DFT results

## C4H7I2NS2 (Cc, No. 9), +2.4% uniaxial strain along [010], other dimensions held
DFT (r2SCAN) results
average nearest-neighbor distance ⟨d_NN⟩: 1.411 angstrom
shortest N nearest-neighbour distance: 1.322 angstrom
d_max from N to its first coordination shell: 1.464 angstrom

## Sc3TeS2 (P-3m1), -1.5% biaxial strain in the (0001) plane
rev-vdW-DF2 results
atomic volume: 21.8 Å³ per atom

## WSe2 (Pa-3), at 8 GPa
hybrid DFT (HSE06) results
theoretical bandgap energy: 0.00 eV
observed: WSe2 (2H, P63/mmc) at ambient pressure: band gap 1.3 eV (time-resolved ARPES)

## W4Nb5 (I4/mmm, No. 139)
MACE-MPA-0 (machine-learned potential) results
bulk modulus K: 253 GPa

## PtSn2S3Se3 (P3m1, No. 156), +1.6% biaxial strain in the (0001) plane
r2SCAN+D3(BJ) results
atomic volume: 23.3 Å³ per atom

## LiCo2Zr2 (Immm, No. 71), -2% uniaxial strain along [010]
MS2 results
strain energy per atom: 2.757 meV atom⁻¹
stress along the uniaxial loading direction (positive for tension): -2.711 GPa

## Lu2ZnGe2 (Immm), on the lattice of Lu2ZnSi2
DFT-PBEsol results
elastic-constant Debye temperature T_D: 317.2 K

## BaSrAu2Sn (Cm)
N12 results
average DOS within approximately ±0.4 eV of the Fermi level: 0.400 states/eV per atom

## Pd8PtCa3 (R-3m, No. 166)
TM results
average DOS within approximately ±0.4 eV of the Fermi level: 0.614 states/eV per atom

## Sn2AlZnBa3 (Imm2, No. 44)
r2SCAN+D3(BJ)-ATM+SOC results
heat of formation: -0.62 eV per atom

## Pb6Sr2RaAs6 (P-31m, No. 162)
SCAN results
remark: doubtful: it includes the strain energy of another functional's geometry
heat of formation: -0.47 eV per atom

## ScHSSe (Cmc21), +2% biaxial strain in the (010) plane
r2SCAN+rVV10 results
m_e*: 1.05 m_e

## AlB5N4P2 (P-6m2, No. 187)
rVV10 results
hole conductivity effective mass (directional harmonic mean): 0.320 m_e

## Fe7Zr4Ge6 (Im-3m, No. 229)
DFT (r2SCAN) results
average DOS within approximately ±0.4 eV of the Fermi level: 0.803 states/eV per atom
spin polarization near E_F: -42.74 %
largest atomic spin magnetic moment: 2.715 μB

## GaIn7N5As3 (P3m1, No. 156)
DFT (r2SCAN) results
heat of formation: -0.06 eV per atom

## Al7P6Sb (Cm, No. 8), +1.5% uniaxial strain along [010]
DSH results
theoretical bandgap energy: 1.47 eV